Computed values

| formula | symmetry | method | mean atomic volume [Å3/atom] | experimental value |
|---|---|---|---|---|
| β-In2Se3 | R-3m | PBE+D3(BJ) | 25.0 | volume 27.85 Å³/atom (diffraction) |
| magnesium cobalt nickel carbide (Mg2Co3Ni3C2) | P-4m2 | PBEsol | 10.5 | - |